As<sub>4</sub>Mo<sub>5</sub> [#87]
functional: PBEsol
ΔE<sub>f</sub>: -0.33 eV/atom

arsenic trioxide [#43]
functional: PBE+D2
ΔE<sub>f</sub>: -1.13 eV/atom
experimental value: As2O3 (phase not stated): formation enthalpy -157 kcal/mol (298 K)

Al<sub>5</sub>As<sub>2</sub>PSb<sub>2</sub> [#8]
functional: PET-OMat-S (machine-learned potential)
ΔE<sub>f</sub>: -0.34 eV/atom

Hf<sub>4</sub>S<sub>12</sub>SnTi [#2]
functional: PET-OMAD-S+D3(BJ) (machine-learned potential)
ΔE<sub>f</sub>: -1.45 eV/atom

AgCuF<sub>4</sub> [#14]
functional: PBE
ΔE<sub>f</sub>: -1.29 eV/atom

C<sub>4</sub>Ti<sub>2</sub>WZr [#166]
functional: PET-OMat-S (machine-learned potential)
ΔE<sub>f</sub>: -0.65 eV/atom

β-LiPb [#221]
functional: PBEsol
ΔE<sub>f</sub>: -0.31 eV/atom
experimental value: formation enthalpy -61.2 kJ/mol, or -0.317 eV/atom (β-brass type, 298 K)

ordered GaTe<sub>0.5</sub>Se<sub>0.5</sub> [#164]
functional: LDA
remark: doubtful: it includes the strain energy of another functional's geometry
ΔE<sub>f</sub>: -0.41 eV/atom

D019 MoCo3 [P63/mmc]
functional: MACE-MPA-0 (machine-learned potential)
ΔE<sub>f</sub>: -0.04 eV/atom
experimental value: formation enthalpy -21.2 kJ/mol (298 K, solid-electrolyte emf data)

WGeSi [I4mm]
functional: PBE
remark: doubtful: it includes the strain energy of another functional's geometry
ΔE<sub>f</sub>: -0.09 eV/atom

ordered WSe<sub>0.5</sub>Te<sub>1.5</sub> [#12]
functional: PBEsol
remark: doubtful: it includes the strain energy of another functional's geometry
ΔE<sub>f</sub>: -0.10 eV/atom

ZrTiNbN3 [Imm2]
functional: PET-MAD-S 1.6 (machine-learned potential)
ΔE<sub>f</sub>: -1.67 eV/atom